Calculations on HfMoSe4 (P-3m1) with PBE+D3(BJ) yield a calculated electronic band gap of 0.00 eV.
With PBE+D3(BJ), we obtain for Ca4Bi2O (I4/mmm) (+3% uniaxial strain along [001], other dimensions held) a calculated electronic band gap of 0.80 eV.
Calculations on PbTiO3 (R3m) with PBEsol yield a cell volume per atom of 12.3 A^3/atom. When PbTiO3 (P4mm) is measured, the volume is 12.67 Å³/atom (158 K, diffraction).
With PBE+D3(BJ), we obtain for Ti3VS8 (P2/m) (on the lattice of Hf3VS8) an average nearest-neighbor distance ⟨d$_{NN}$⟩ of 2.443 Å and an average of the 6 shortest interatomic distances from the Ti site of 2.456 Å.
Calculations on fcc Fe (#225) with r2SCAN (remark: not the ground state) yield a density of states N(E) averaged over approximately E$_{F}$ ± 0.2 eV of 0.792 states/eV per atom, an avg. Fermi velocity v$_{F}$ of 4.499 10⁵ m/s, a spin polarization around the Fermi energy of -66.83 % and a maximum local spin moment of 2.924 μ_B. In experiments on it, the ordered moment is 0.7 μB (γ (fcc), for Fe, approximate, metastable γ-Fe at low temperature).
Calculations on MgCdZn2O4 (P3m1) (+2% biaxial strain in the (11-20) plane, other dimensions held) with PBEsol yield an average nearest-neighbor distance ⟨d$_{NN}$⟩ of 2.017 Å, a minimum first-shell distance around Mg of 1.990 Å and a longest center-to-vertex distance in the Mg coordination polyhedron of 2.026 Å.
With PBE+D3(BJ), we obtain for Sb$_{2}$SeTe$_{2}$ (#166) (on the lattice of Ga2SeTe2) an average nearest-neighbor distance ⟨d$_{NN}$⟩ of 2.836 Å and an average of the 6 shortest interatomic distances from the Sb site of 2.842 Å.
With r2SCAN, we obtain for Au$_{5}$CuSn$_{6}$ (#164) a cell volume per atom of 22.2 A^3/atom.